DFT results

Within PBE, SnSiGe (Cm, no. 8) is found to have an a of 13.89 Å, a b-axis lattice constant of 4.206 Å, a c-axis lattice parameter of 5.972 Å, a theoretical density of 4.615 g cm⁻³, an average nearest-neighbor distance of 2.497 Å and a conventional unit-cell parameter β of 115.1 °.
Mg3SeTe2 (P3m1, no. 156) was studied in PBEsol (remark: without LO-TO splitting), where its highest Γ-point phonon frequency equals 301 cm-1.
Within LDA, MoSeTe (P-6m2) (-1% biaxial strain in the (0001) plane) is found to have an energy difference ΔE with respect to the unstrained lattice of 3.044 meV per atom and a mean in-plane normal stress in the tension-positive convention of -2.102 GPa.
Within PBEsol, RbCl (rubidium chloride) (Fm-3m, no. 225) (lattice fixed to that of KCl) is found to have a calculated band gap of 5.39 eV. When unstrained RbCl (rock salt, Fm-3m) is measured, the band gap is 8.5 eV (mostly low-temperature values).
Within r2SCAN, WGe2SiO8 (Cmm2, no. 35) is found to have a cell volume per atom of 9.5 A^3/atom.
gadolinium nickel silicide (GdNi10Si2) (Immm, no. 71) was studied in PBE+U, where its a equals 4.770 Å, its b-axis lattice constant equals 7.984 Å and its c-axis lattice parameter equals 8.245 Å.
Ge2Sb2STe4 (Cm, no. 8) was studied in SCAN (remark: doubtful: the gap is so narrow that the bands may be crossed or inverted), where its calculated band gap equals 0.14 eV.
Within PBEsol, Ti2PtNiSi4 (Pm) is found to have a cell volume per atom of 14.5 A^3/atom.
Within SevenNet-0 (machine-learned potential), TaSi2C3 (P3m1, no. 156) is found to have a lowest optical-branch frequency at the BZ center (negative for an imaginary mode) of 48.26 cm-1.
Within LDA, palladium ruthenium platinum silicide (Pd3Ru2PtSi3) (Amm2, no. 38) (-1% (001) biaxial strain) is found to have a near-Fermi-level density of states (DOS, window half-width ≈ 0.2 eV) of 0.555 states/eV per atom.
Within PBEsol, Pr2MnN2Cl2 (I4/mmm, no. 139) is found to have a theoretical density of 6.348 g cm⁻³, an average nearest-neighbor distance of 2.350 Å, an a of 3.863 Å, a c-axis lattice parameter of 15.28 Å and a mean bond length between the Pr site and its 4 nearest neighbours of 2.478 Å.
Within LDA, tungsten ruthenium oxide (WRuO4) (P-6m2, no. 187) is found to have a calculated band gap of 0.00 eV.
Ga3As2Sb (I-4m2) was studied in r2SCAN, where its calculated band gap equals 0.54 eV.
the Sc-Ta-Pd compound ScTaPd6 (P4/mmm, no. 123) (+4.5% axial strain in the [001] direction) was studied in PBEsol, where its a equals 3.873 Å, its c-axis lattice parameter equals 8.216 Å, its theoretical density equals 11.65 g cm⁻³, its average nearest-neighbor distance equals 2.738 Å, its shortest center-to-vertex distance in the Sc coordination polyhedron equals 2.738 Å and its longest center-to-vertex distance in the Sc coordination polyhedron equals 2.873 Å.
Within PBEsol, lithium tantalum niobium oxide (Li2TaNbO6) (R3, no. 146) (at 1.5 GPa) (remark: doubtful) is found to have an electron effective mass m* of 1.23 m₀.
α-gallium phosphate (P3_121, no. 152) was studied in SevenNet-0+D3(BJ) (machine-learned potential), where its cell volume per atom equals 13.0 A^3/atom. When GaPO4 (P3121) is measured, the volume is 12.60 Å³/atom (173 K, diffraction).
Within MACE-MPA-0+D3(BJ) (machine-learned potential), a sheet of HfS3 (+0.8% biaxial strain in its plane) is found to have an energy difference ΔE with respect to the unstrained lattice of 1.149 meV per atom and an avg. in-plane σ_2D (tension > 0) of 1.002 N/m.
Within PBEsol, the Pt-Ag-Cu-Al compound Pt5AgCu3Al3 (P2/m, no. 10) (-3% (100) biaxial strain) is found to have a near-Fermi-level density of states (DOS, window half-width ≈ 0.4 eV) of 0.221 states/eV per atom and a mean in-plane normal stress in the tension-positive convention of -10.58 GPa.
Si5Ge3Sn2 (R3m) (-1.2% uniaxial strain along [0001]) was studied in optB86b-vdW, where its near-Fermi-level density of states (DOS, window half-width ≈ 0.2 eV) equals 0.038 states/eV per atom.
Within PBEsol, ScNi2 (Fd-3m) is found to have a cell volume per atom of 13.2 A^3/atom. Measurements on it find a volume of 13.84 Å³/atom (diffraction).
Ga3NPAs (P3m1, no. 156) (+2.4% (11-20) biaxial strain) was studied in PET-OMat-S (machine-learned potential), where its cell volume per atom equals 19.2 A^3/atom.
the Ca-Ag-Pb-Bi compound Ca4Ag2PbBi (R-3m, no. 166) was studied in PET-OMAD-S (machine-learned potential) (remark: without LO-TO splitting), where its highest Γ-point phonon frequency equals 176 cm-1.
Within PBE, CdCo3O4 (P3m1) (remark: not the ground state) is found to have a cell volume per atom of 12.9 A^3/atom.
Within PBEsol, InGaAsSb (Pmm2, no. 25) (+0.75% (001) biaxial strain) is found to have an a of 4.322 Å, a b-axis lattice constant of 4.357 Å, a c-axis lattice parameter of 6.067 Å, a theoretical density of 5.541 g cm⁻³, an average nearest-neighbor distance of 2.590 Å and a shortest center-to-vertex distance in the As coordination polyhedron of 2.537 Å.
titanium vanadium tungsten nitride (TiV2W3N6) (Imm2, no. 44) (+1.5% axial strain in the [001] direction) was studied in r2SCAN, where its cell volume per atom equals 9.6 A^3/atom.
Within PBEsol, ordered Ge1.5Si1.5N4 (C2, no. 5) (uniaxial ε_[001] = +2.4%, ε_⊥ = 0) (remark: without LO-TO splitting) is found to have a highest Γ-point phonon frequency of 881 cm-1.
VO2 (vanadium dioxide) (Imma, no. 74) was studied in MS2, where its magnetic moment equals 0.33 μ_B/atom.
SbPt7 (Fm-3m) was studied in MACE-MPA-0 (machine-learned potential), where its cell volume per atom equals 16.3 A^3/atom.
nickel palladium silicide (NiPdSi2) (P2_1, no. 4) (at 4 GPa) was studied in r2SCAN+rVV10, where its electronic density of states at the Fermi level N(E_F) equals 0.237 states/eV per atom.
Within HSE06@PBE, SiO2 (silica) (C2, no. 5) (-0.75% (001) biaxial strain) is found to have a calculated E_g (direct) of 7.516 eV. As measured, unstrained SiO2 (P42/mnm) has an optical gap of 8.75 eV (single crystal, 290 K, optical absorption threshold).
the In-Bi compound In2Bi (P6/mmm, no. 191) was studied in r2SCAN (remark: doubtful), where its near-Fermi-level density of states (DOS, window half-width ≈ 0.2 eV) equals 0.393 states/eV per atom.
the Mn-Pt-Co compound Mn2PtCo (C2/m, no. 12) (at 7.5 GPa) was studied in PBEsol, where its cell volume per atom equals 11.2 A^3/atom.